LiTl3F4 in Pmn21 by r2SCAN => cell volume per atom 19 Å3/atom
Cu2SiO3 in Cmc21 by r2SCAN => cell volume per atom 12 Å3/atom
Rb2Pm2HfSe6 in C2/m by r2SCAN+rVV10 => cell volume per atom 32 Å3/atom
K4Pb9 in P21/m by r2SCAN => cell volume per atom 39 Å3/atom
BaGeF in R-3m by r2SCAN => cell volume per atom 24 Å3/atom
Hf4Ta2Ga3C3 in C2/c by r2SCAN => cell volume per atom 15 Å3/atom
K2LaReO6 in Fm-3m by r2SCAN => cell volume per atom 15 Å3/atom
CsCr2ZrO8 in P-3m1 by r2SCAN+U => cell volume per atom 19 Å3/atom
Zr4Co3In16 in P4/mmm by r2SCAN => cell volume per atom 21 Å3/atom
HgSe in P42/mnm by r2SCAN+rVV10 => cell volume per atom 31 Å3/atom; vs expt.: HgSe (F-43m): volume 28.07 Å³/atom (diffraction)
Zr2V3Ge4 in P21/c by r2SCAN => cell volume per atom 16 Å3/atom
BaSnCl6 in Cc by r2SCAN+rVV10 => cell volume per atom 30 Å3/atom